Computed values

LDA run on TiGeSi₂O₈ (space group Immm) finished: harmonic average of the effective mass of holes over crystal directions = 1.466 m_e
r2SCAN run on vanadium dihydride (space group Fm-3m), lattice fixed to that of TiH₂ (remark: doubtful: the average over energy may be far from the value at the Fermi level itself, and can even change the other way) finished: density of states within about 0.2 eV of the Fermi energy = 0.386 states/eV per atom
optB88-vdW run on BN (space group F-43m), at 4.5 GPa finished: atomic volume = 6.0 A^3/atom; vs lab value: BN (F-43m) at ambient pressure: volume = 5.91 Å³/atom (diffraction)
r2SCAN run on LaCu₂Ge₂ (space group I4/mmm) finished: density of states within about 0.2 eV of the Fermi energy = 0.277 states/eV per atom
optB88-vdW run on hcp lithium metal (space group P6₃/mmc) finished: atomic volume = 20.1 A^3/atom; vs lab value: volume = 21.34 Å³/atom (78 K, diffraction)
LDA run on Sc2NF2Br (space group P-6m2) finished: mass density = 4.419 g/cc, mean distance to the closest neighbouring atom = 2.202 Å, cell parameter a = 3.659 Å, lattice constant c = 14.38 Å, average distance from the Sc site to the atoms in its nearest-neighbour shell = 2.126 Å
PBEsol run on LuScSi2O7 (space group C2) finished: shortest bond length from Si to its first coordination sphere = 1.632 Å, largest Si–ligand distance in the first coordination shell = 1.639 Å
PET-MAD-S 1.6 (machine-learned potential) run on B₂NP (space group R3m), -1% (0001) biaxial strain (remark: without LO-TO splitting) finished: highest optical phonon frequency at Γ = 1012 1/cm
PBE run on Mg₂SnGeO₆ (space group R3) finished: CBM effective mass = 0.30 m_e
PBE run on Ba2InTaO6 (space group P4/mmm) (remark: doubtful) finished: harmonic average of the effective mass of holes over crystal directions = 0.659 m_e
TPSS run on antiperovskite Fe₃PdN finished: density of states within about 0.2 eV of the Fermi energy = 0.757 states/eV per atom, spin polarization near the Fermi level = -64.01 %, largest atomic spin magnetic moment = 2.573 μB
PBEsol run on AgCuIn (space group Imm2), at a pressure of 3 GPa finished: cell parameter a = 3.283 Å, unit-cell parameter b = 3.285 Å, lattice constant c = 8.902 Å, mass density = 9.900 g/cc, mean distance to the closest neighbouring atom = 2.706 Å, ⟨d⟩ from the In site to its 14 NNs = 2.948 Å
rSCAN run on Zr₅TiN₆ (space group Pmmm), -2% (001) biaxial strain finished: density of states within about 0.4 eV of the Fermi energy = 0.335 states/eV per atom
HSE06@PBE run on TlGaTe2 (space group I4/mcm) finished: calculated band gap Eg = 0.92 eV; vs lab value: band gap = 1.2 eV (indirect)
GFN1-xTB (tight binding) run on tungsten trisulphide (space group Pm-3m), -2.4% (111) biaxial strain (remark: without LO-TO splitting) finished: highest optical phonon frequency at Γ = 477 1/cm
PBEsol run on LaHf₂Zr (space group Pmm2) finished: atomic volume = 24.2 A^3/atom
vdW-DF-cx run on LaFeSi (space group P4/nmm) finished: lowest zone-centre optic mode frequency (negative when imaginary) = 93.57 1/cm
GFN1-xTB (tight binding) run on Al₅PAs₄ (space group I-4), -3% (001) biaxial strain finished: lowest zone-centre optic mode frequency (negative when imaginary) = 86.04 1/cm
revTPSS run on In2AlP3 (space group I-4m2), on the lattice of In2AlAs3 finished: calculated min. direct gap = 0.814 eV
r2SCAN run on TiTaSi₄ (space group F222), -2.4% uniaxial deformation along [100] finished: calculated band gap Eg = 0.00 eV
HSE06@PBE run on BaSrZr₂O₆ (space group Fm-3m), at a pressure of 16 GPa finished: calculated min. direct gap = 5.317 eV
PBE+D3(BJ) run on BiVSe4 (space group P-6m2), +3% shear strain between [11-20] and [0001] finished: mean distance to the closest neighbouring atom = 2.712 Å, shortest bond length from Bi to its first coordination sphere = 2.883 Å, largest Bi–ligand distance in the first coordination shell = 2.884 Å
LDA run on Au₃Ag₃Sn₂ (space group Amm2), -2.4% (001) biaxial strain finished: atomic volume = 17.6 A^3/atom
CHGNet 0.3.0 (machine-learned potential) run on AlBiFe2O6 (space group R3) finished: lowest zone-centre optic mode frequency (negative when imaginary) = 97.49 1/cm
SevenNet-0 (machine-learned potential) run on Co₄GeSi₃ (space group R3), +1.5% (0001) biaxial strain finished: strain energy Es = 4.786 meV atom⁻¹, average in-plane normal stress (+ tensile, − compressive) = 4.478 GPa
PBE+D3(BJ) run on Ta₄RuS₈ (space group P-3m1), -1.5% (0001) biaxial strain finished: density of states within about 0.4 eV of the Fermi energy = 0.516 states/eV per atom, strain energy Es = 7.603 meV atom⁻¹, average in-plane normal stress (+ tensile, − compressive) = -4.459 GPa
PET-OMat-S (machine-learned potential) run on Ga5AlSbAs5 (space group Pm) finished: lowest zone-centre optic mode frequency (negative when imaginary) = 49.73 1/cm
LDA run on Sc₅InN₆ (space group C2/m), +1% (001) biaxial strain finished: calculated min. direct gap = 0.874 eV
PET-MAD-S 1.6 (machine-learned potential) run on Rb₄PCl (space group P-6m2) finished: atomic volume = 36.0 A^3/atom
PBE run on LaLuTi₂O₆ (space group P4/mmm) finished: mass density = 7.039 g/cc, mean distance to the closest neighbouring atom = 2.111 Å, cell parameter a = 5.536 Å, lattice constant c = 3.892 Å, ⟨d⟩ from the Ti site to its 6 NNs = 1.954 Å
r2SCAN run on HfTaMoC₃ (space group P-3m1), P-3m1 ordered phase, 33% dissimilar pairs finished: atomic volume = 11.3 A^3/atom
r2SCAN run on Sr₃AlAs₃ (space group Cmce), uniaxially strained by -4.5% along [100], zero transverse strain finished: harmonic average of the effective mass of holes over crystal directions = 0.506 m_e, strain energy Es = 18.26 meV atom⁻¹, σ (uniaxial, tension positive) = -4.743 GPa